Calculated properties

Formula	Space group	Case	experimental value	Theory	Remark	Highest optical phonon frequency at Γ [cm-1]
MgZnSi$_{2}$O$_{6}$	No. 146	-	-	DFT (PBEsol)	without LO-TO splitting	770
CuPt-ordered InAlP2	R3m	-	-	DFT (PBE)	without LO-TO splitting	408
SnO$_{2}$ (tin dioxide)	No. 20	-	SnO2 (rutile (cassiterite), P42/mnm): highest zone-centre phonon = 773 cm⁻¹ (Raman)	r2SCAN meta-GGA	without LO-TO splitting	948
La$_{2}$RuAlO$_{6}$	No. 123	-	-	MACE-MPA-0 (machine-learned potential)	without LO-TO splitting	735
h-scandium nitride	No. 194	-	ScN (Fm-3m): highest zone-centre phonon = 340.7 cm⁻¹ (film, spectroscopic ellipsometry)	DFT (PBEsol)	without LO-TO splitting	502
Li$_{3}$Cd	No. 225	constrained to the Li$_{3}$Pt lattice	-	PET-MAD-S 1.6 (machine-learned potential)	without LO-TO splitting	449
SiGeN$_{2}$O	No. 4	-1% (100) biaxial strain	-	DFT (PBEsol)	without LO-TO splitting	992
TiTaS4	Cmmm	-	-	DFT (PBEsol)	without LO-TO splitting	427
CoNiCu	No. 44	-	-	PET-OMat-S (machine-learned potential)	without LO-TO splitting	257
ordered Zn$_{0.5}$Hg$_{0.5}$Te	No. 160	-	-	DFT (PBE)	without LO-TO splitting	164
Ge$_{2}$SnSiO$_{8}$	No. 47	-	-	SevenNet-0 (machine-learned potential)	without LO-TO splitting	866
ordered AlSb$_{0.5}$As$_{0.5}$	No. 115	-	-	DFT (PBE)	without LO-TO splitting	349
FeSi-type cobalt monosilicide	-	-	highest zone-centre phonon = 420 cm⁻¹ (single crystal, infrared reflectivity)	DFT (PBEsol)	without LO-TO splitting	441
S (sulfur)	No. 152	-	S (Fddd): highest zone-centre phonon = 476.8 cm⁻¹ (vibrational spectroscopy below 20 K)	PBE+D3(BJ)	without LO-TO splitting	460
4H-SiC	P63mc	-0.5% biaxial strain in the (0001) plane	unstrained SiC (3C (zinc blende), F-43m): highest zone-centre phonon = 797.5 cm⁻¹ (292 K, FTIR reflectance)	DFT (PBEsol)	without LO-TO splitting	911
ordered Hf$_{0.5}$Zr$_{0.5}$N	No. 187	+2.4% uniaxial deformation along [0001]	-	DFT (PBE)	without LO-TO splitting	589